First-principles data

compound  space group  system  functional  remark  result  measured
HfIrRhSn  I4̄m2  -  PET-OMAD-S (machine-learned potential)  -  shear modulus (Hill average) 82.33 GPa; Young's modulus (Hill average) 217.1 GPa; elastic constant C11 272.0 GPa; elastic constant C12 162.5 GPa; elastic constant C13 156.4 GPa; elastic constant C33 303.9 GPa  -
InGa₅Bi₆  P3m1  -  r2SCAN meta-GGA  without LO-TO splitting  top optical phonon 186 cm-1  -
Y₆Zn₃Al₂Ga  Immm  -  DFT (PBEsol)  -  bulk modulus 69 GPa  -
VWS₂Te₂  P6̄m2  -  rVV10  -  elastic constant C13 19.74 GPa; elastic constant C33 48.73 GPa; elastic constant C44 15.06 GPa; largest spin moment on one atom 0.691 μB; Poisson's ratio (Hill average) 0.286  -
Au3Pd  Fmmm  -  vdW-DF-cx  -  density of states within about 0.4 eV of the Fermi level 0.321 states/eV per atom  -
Ga3N2As  P3m1  +2% biaxial strain in the (10-10) plane  PBEsol+D3(BJ)  -  density of states within about 0.4 eV of the Fermi level 0.122 states/eV per atom  -
CsOsF₆  R3̄  +3% uniaxial strain along [1-100]  DFT (PBEsol)  -  theoretical band gap 1.27 eV  -
K2TlTaSe4  I-42m  -  MACE-MPA-0 (machine-learned potential)  -  volume 32.7 Å³/atom  -
Mg3Hg3Se5Te  P3m1  -  vdW-DF3-opt1  -  energy of formation -0.67 eV/atom  -
ZnSnO₃  R32  -  PET-OMAD-S (machine-learned potential)  -  lowest optical phonon at the zone centre (negative if imaginary) 94.57 cm⁻¹; mean lattice thermal conductivity at 300 K 5.471 W/(m K); lattice thermal conductivity across the c axis at 300 K 5.165 W/(m K); lattice thermal conductivity along the c axis at 300 K 6.084 W/(m K); mean lattice thermal conductivity at 300 K with a single isotope of each element 5.530 W/(m K)  -
Ta₂WZrC₄  Cmmm  -  MACE-MPA-0 (machine-learned potential)  -  volume 11.3 Å³/atom  -
AlBNP  Pmm2  -2.4% uniaxial strain along [001]  optB86b-vdW  -  density of states within about 0.2 eV of the Fermi level 0.155 states/eV per atom; mean Fermi velocity 8.859 10⁵ m/s  -
Cs₃K₂AgSb₂  R3̄m  -3% biaxial strain in the (0001) plane  OFR2  -  volume 38.0 Å³/atom  -
Sr3TaVO8  R3m  on the lattice of Sr3VAsO8  DFT (PBEsol)  -  theoretical band gap 3.79 eV  -
Ba6Se3Te2S  C2/m  -  DFT (PBEsol)  -  energy of formation -1.97 eV/atom  -
CaIrNiP₂  I4̄m2  -  MACE-MPA-0 (machine-learned potential)  -  shear modulus (Hill average) 43.97 GPa; Young's modulus (Hill average) 113.4 GPa; elastic constant C11 209.6 GPa; elastic constant C12 51.94 GPa; elastic constant C13 64.40 GPa; elastic constant C33 89.79 GPa  -
Cd₄AsPAt₂  I4̄  -  PET-MAD-S 1.6+D3(BJ) (machine-learned potential)  -  energy of formation -0.36 eV/atom  -
Mg₈Se₅S₃  I4/mmm  -  PBEsol+D3(BJ)  doubtful: it includes the strain energy of another functional's geometry  energy of mixing from MgS and MgSe in the Fm-3m structure 17.77 meV/atom  -
Sr₂Li₂AsPO₈  Amm2  -  DFT (PBEsol)  -  mean electron mass 0.56 m_e  -
Nb₄Mo₃Ni  Pmmm  -  MACE-MPA-0 (machine-learned potential)  -  bulk modulus 222 GPa  -
Cs₃RbS₂  P4̄m2  at 1.5 GPa  DFT (PBEsol)  -  theoretical smallest direct gap 2.160 eV  -
TiTa₂Mo₅  I4/mmm  -  HSE06 hybrid DFT  doubtful: the average over energy may be far from the value at the Fermi level itself, and can even change the other way  density of states within about 0.2 eV of the Fermi level 0.714 states/eV per atom  -
NbRuSi  P6̄m2  +1% biaxial strain in the (10-10) plane  PET-OMat-S (machine-learned potential)  -  energy relative to the unstrained cell 2.740 meV/atom; mean in-plane stress, positive in tension 2.860 GPa  -
Ba₂CaWO₆  I4/m  -  MS-PBEl  -  theoretical band gap 3.14 eV  optical gap = 3.6 eV (at room temperature, from the onset of optical absorption)